DFT results

| crystal | symmetry | case | functional | remark | result | experiment |
|---|---|---|---|---|---|---|
| FeCoPtNi | No. 47 | - | BLYP | - | electronic density of states near the Fermi level (within about 0.4 eV) 0.816 states/eV per atom; spin polarization near EF -38.71 %; largest atomic spin magnetic moment 2.813 Bohr magnetons | - |
| KHg₂ | No. 74 | (100) surface, film thickness 5.1 Å | GGA-PBEsol | - | work function Φ 2.9 eV | - |
| NbWC | No. 156 | (112̄0) surface, film thickness 7.7 Å | MACE-MPA-0 (machine-learned potential) | - | surface energy 2.7 J/m2 | - |
| hcp lithium metal | No. 194 | (0001) surface, film thickness 20.0 Å | GGA-PBEsol | - | electronic density of states near the Fermi level (within about 0.2 eV) 0.505 states/eV per atom | - |
| GaAl₅Sb₆ | No. 6 | point defect Sn_Al (site 2 of 5), 1 of 10 replaced | r²SCAN | doubtful: it includes the strain energy of another functional's geometry | substitution energy E_sub 1.2 eV | - |
| ThAu₂Al₂ | No. 129 | point defect Au_Th⁰, cell size N_atoms = 30 | r2SCAN+D3(BJ)-ATM | - | electronic density of states near the Fermi level (within about 0.4 eV) 0.401 states/eV per atom | - |
| BiSbSe₂Te | No. 160 | 2D sheet, 1-layer | r2SCAN+rVV10 | - | electron band mass 0.11 m_e | - |
| AgInS2 | Fdd2 | Hg substituting for Ag, under -1% of biaxial strain in the (110) plane, 1 in 8 | r²SCAN | - | calculated largest energy gap near the Fermi level 0.610 eV; calculated E_gap (HOMO-LUMO) 0.000 eV | undoped AgInS2 (tetragonal chalcopyrite, I-42d): band gap = 1.87 eV |
| TaWN₂ | No. 187 | - | GGA-PBE | - | electronic density of states near the Fermi level (within about 0.2 eV) 0.400 states/eV per atom; Fermi velocity averaged over the Fermi surface 5.780 10⁵ m/s | - |
| KMnP | No. 129 | (001) biaxial strain, ε∥ = -1.5% | r²SCAN | not the ground state | electronic density of states near the Fermi level (within about 0.4 eV) 0.587 states/eV per atom; spin polarization near EF -20.96 %; largest atomic spin magnetic moment 2.261 Bohr magnetons | unstrained KMnP (P4/nmm): ordered moment = 3.96 μB (powder, for Mn, 12 K, neutron diffraction) |
| Ag₂In₅ | No. 12 | point defect Cᵢ⁰, cell size N_atoms = 28 | r²SCAN | - | electronic density of states near the Fermi level (within about 0.4 eV) 0.373 states/eV per atom | - |
| BaGeO3 | P212121 | (001) surface, 19.3 Å film | LDA | doubtful: it includes the strain energy of another functional's geometry | surface energy 0.5 J/m2 | - |
| MgLaGa | No. 189 | - | PET-OMat-S (machine-learned potential) | - | formation energy -0.5 eV atom⁻¹ | - |
| rutile-type calcium bromide | No. 136 | point defect V_Br⁰, cell size N_atoms = 24 | r²SCAN | - | cell spin magnetic moment 0.999 Bohr magnetons; largest atomic spin magnetic moment 0.048 Bohr magnetons | - |
| ZnSiPAs | No. 9 | point defect Ge_Si, 1 of 8 replaced | GGA-PBEsol | - | substitution energy E_sub 0.3 eV | - |
| ordered Na₀.₅K₀.₅H | No. 123 | - | GGA-PBE | - | shear modulus (VRH average) 13.24 GPa; E_Hill 31.61 GPa; C11 34.36 GPa; C12 7.91 GPa; C13 8.92 GPa; C33 34.75 GPa | - |